| Crystal | Symmetry | System | Method | Result | experiment |
|---|---|---|---|---|---|
| magnesium orthogermanate (001) | Fddd, No. 70 | d_slab = 13.5 Å | DFT-PBEsol | electron affinity 3.9 eV | - |
| La4PdAg3 | P4/mmm | (110) surface, 7.9 Å film | DFT-r2SCAN | density of states within about 0.2 eV of the Fermi level 1.005 states/eV per atom | - |
| K₃BiAs₆Se₁₂ | P-3, No. 147 | - | DFT-r2SCAN | lattice constant a 9.842 Å; lattice constant c 7.891 Å | a = 9.748, c = 7.652 Å (single crystal) |
| pyrochlore gadolinium zirconate | - | N-on-O substitution (next to 4 Gd), on 1 of 28 sublattice sites | DFT-r2SCAN | net spin moment of the cell 57 μB; largest spin moment on one atom 6.924 μB | - |